Computed values

Q: What does PET-OMAD-S (machine-learned potential) give for orthorhombic Na2MgZnSbAs (Pmm2)?
A: The volume is 23.8 Å^3/atom.

Q: What does HSE06+D3(BJ) give for AlOCl (Pmmn)?
A: The volume is 14.4 Å^3/atom.
As measured, it has a volume of 16.71 Å³/atom (diffraction).

Task: estimate the HSE06 result for monoclinic BaAs3 (barium arsenide) (C2/m) (+1.6% biaxial strain in the (001) plane).
Answer: volume 28.4 Å^3/atom

Q: What does PET-OMAD-S+D3(BJ) (machine-learned potential) give for trigonal ordered Mg0.25Cd0.75S (P3m1) (-1.5% uniaxial strain along [0001])?
A: The volume is 23.4 Å^3/atom.

Q: What does r²SCAN give for orthorhombic InTaO4 (indium tantalum oxide) (Cmmm)?
A: The volume is 12.4 Å^3/atom.
In the lab, InTaO4 (P2/c) shows a volume of 11.98 Å³/atom (diffraction).

Q: What does r²SCAN give for In2GeSTe2 (P3m1)?
A: The volume is 27.4 Å^3/atom.

Task: estimate the MS-PBEl result for cubic ZnSiO3 (Pm-3m).
Answer: volume 8.8 Å^3/atom
Experiment gives ZnSiO3 (C2/c) a volume of 11.05 Å³/atom (diffraction).

Task: estimate the GFN1-xTB (tight binding) result for beta-Ga2O3 (C2/m).
Answer: volume 11.2 Å^3/atom
Experiment gives it a volume of 10.44 Å³/atom (273 K, diffraction).

Task: estimate the HSE06 result for Mg4TaNbN6 (C2).
Answer: volume 12.2 Å^3/atom

Q: What does LDA give for YSc4GaN6 (P-3m1)?
A: The volume is 11.1 Å^3/atom.

Q: What does r²SCAN+D3(BJ)-ATM give for YFI2 (P63/mmc) (-1.5% biaxial strain in the (11-20) plane)?
A: The volume is 27.7 Å^3/atom.

Q: What does WC give for Sc3AlN4 (Pm-3m) (at 15 GPa)?
A: The volume is 10.0 Å^3/atom.

Task: estimate the PET-MAD-S 1.6 (machine-learned potential) result for Ga3PAsSb (P3m1).
Answer: volume 23.9 Å^3/atom

Task: estimate the PET-OMat-S (machine-learned potential) result for MgCdSe2 (P-4m2).
Answer: volume 28.4 Å^3/atom

Task: estimate the PBEsol result for rhombohedral intermetallic Hf2Pt3Al (R-3m).
Answer: volume 16.6 Å^3/atom

Task: estimate the PBEsol result for rhombohedral Mg2CdZn2O5 (magnesium cadmium zinc oxide) (R-3m) (-0.75% uniaxial strain along [1-100]).
Answer: volume 10.2 Å^3/atom

Task: estimate the optB88-vdW result for monoclinic NaTlCdSe2 (sodium thallium cadmium selenide) (C2/m).
Answer: volume 28.7 Å^3/atom

Task: estimate the r²SCAN result for hexagonal intermetallic CuZn2Ga (P63/mmc).
Answer: volume 14.4 Å^3/atom

Task: estimate the PBEsol result for rhombohedral SnHfO3 (tin hafnium oxide) (R3m).
Answer: volume 14.2 Å^3/atom

Task: estimate the LDA result for AgCuZn4 (P4/mmm).
Answer: volume 15.9 Å^3/atom

Task: estimate the AM05 result for trigonal Cu2GeSe3 (P31m).
Answer: volume 21.6 Å^3/atom
Experimentally, Cu2GeSe3 (Cc) has a volume of 21.48 Å³/atom (293 K, diffraction).

Task: estimate the r²SCAN+rVV10 result for monoclinic PbC2O4 (C2/c).
Answer: volume 12.9 Å^3/atom

Q: What does N12 give for rhombohedral intermetallic MgLaAgAu (R3m)?
A: The volume is 23.3 Å^3/atom.

Q: What does MACE-MPA-0 (machine-learned potential) give for orthorhombic KS (potassium sulfide) (Immm)?
A: The volume is 33.8 Å^3/atom.

Q: What does HSE06 give for monoclinic Zn4TaNbN6 (zinc tantalum niobium nitride) (Cm)?
A: The volume is 12.7 Å^3/atom.

Q: What does PET-OMat-S (machine-learned potential) give for cubic HgTe (mercury telluride) (F-43m) (at 1 GPa)?
A: The volume is 36.0 Å^3/atom.
In the lab, HgTe (F-43m) at ambient pressure shows a volume of 33.50 Å³/atom (diffraction).

Task: estimate the LDA result for trigonal SnSi2CGe2 (P3m1).
Answer: volume 18.7 Å^3/atom

Q: What does r²SCAN+rVV10 give for orthorhombic ZrWCoSi2 (zirconium tungsten cobalt silicide) (F222)?
A: The volume is 15.1 Å^3/atom.

Q: What does PBEsol give for monoclinic La2Lu2S4TeSe (C2)?
A: The volume is 29.7 Å^3/atom.

Q: What does HSE06 give for orthorhombic Sr2NiSi3 (strontium nickel silicide) (Pmm2)?
A: The volume is 22.1 Å^3/atom.

Task: estimate the LDA result for rhombohedral CsLaSeTe (R3m).
Answer: volume 36.8 Å^3/atom

Task: estimate the rVV10 result for hexagonal HfTe2 (hafnium telluride) (P63mc).
Answer: volume 31.9 Å^3/atom